First-principles data

Task: estimate the GGA-PBEsol result for Co<sub>3</sub>NiSi<sub>4</sub> [R3, rhombohedral] (+3% (0001) biaxial strain).
Answer: density of states within about 0.2 eV of the Fermi energy 0.409 states/eV per atom

Q: What does LDA give for B2 RuAl [Pm-3m] (on the lattice of RuGa)?
A: The density of states within about 0.2 eV of the Fermi energy is 0.772 states/eV per atom, the Fermi velocity averaged over the Fermi surface is 5.717 10⁵ m/s, the Hill shear modulus is 113.4 GPa, the polycrystalline Young's modulus (Hill) is 290.2 GPa, the C11 is 336.8 GPa and the C12 is 160.7 GPa.
In the lab, unstrained RuAl (Pm-3m) shows a shear modulus of 106 GPa (polycrystal, experimental column of Table 8). In the lab, unstrained RuAl (B2, Pm-3m) shows a Young's modulus of 267 GPa.